cubic Y2O3 in Ia-3 / r²SCAN0 / lattice constant a 10.570 Å; vs lab value: a = 10.582 Å (diffraction)
PdGa in P213 / rev-vdW-DF2 / lattice constant a 4.932 Å; vs lab value: a = 4.88 Å (FeSi type (B20))